First-principles data

r2SCAN+rVV10 run on cubic strontium fluoride finished: cell volume per atom = 16.0 Å³ per atom [measured: volume 16.26 Å³/atom (diffraction)]
r2SCAN+D3(BJ) run on rock-salt magnesia finished: cell volume per atom = 9.1 Å³ per atom [measured: volume 9.33 Å³/atom (diffraction)]
DFT (PBE) run on YGa6 (Pm-3m) finished: cell volume per atom = 30.1 Å³ per atom [measured: YGa6 (P4/nbm): volume 19.07 Å³/atom (diffraction)]
DFT (PBEsol) run on B4 magnesium selenide, biaxially strained by -1% in the (0001) plane finished: cell volume per atom = 25.9 Å³ per atom
DFT (PBEsol) run on half-Heusler niobium iron antimonide, under 12 GPa finished: cell volume per atom = 16.1 Å³ per atom
r2SCAN+rVV10+SOC run on Ag2InSn (P4/mmm) finished: cell volume per atom = 20.6 Å³ per atom
DFT (r2SCAN) run on GaCu₂ (No. 139) finished: cell volume per atom = 12.5 Å³ per atom
DFT (PBEsol) run on zinc-blende ZnS (F-43m), at 10 GPa finished: cell volume per atom = 17.4 Å³ per atom [measured: ZnS (F-43m) at ambient pressure: volume 19.78 Å³/atom (diffraction)]
DFT (LDA) run on sylvite (potassium chloride) finished: cell volume per atom = 27.8 Å³ per atom [measured: volume 31.08 Å³/atom (298 K, diffraction)]
PET-OMat-S (machine-learned potential) run on InAl₂N₃ (No. 119), biaxially strained by -1.5% in the (001) plane finished: cell volume per atom = 12.1 Å³ per atom
SCAN run on sphalerite-type cadmium telluride, biaxially strained by +2% in the (001) plane finished: cell volume per atom = 34.9 Å³ per atom [measured: unstrained CdTe (F-43m): volume 34.01 Å³/atom (diffraction)]
DFT (r2SCAN) run on AlB2-type scandium diboride, under 3 GPa finished: cell volume per atom = 9.9 Å³ per atom [measured: ScB2 (P6/mmm) at ambient pressure: volume 10.08 Å³/atom (diffraction)]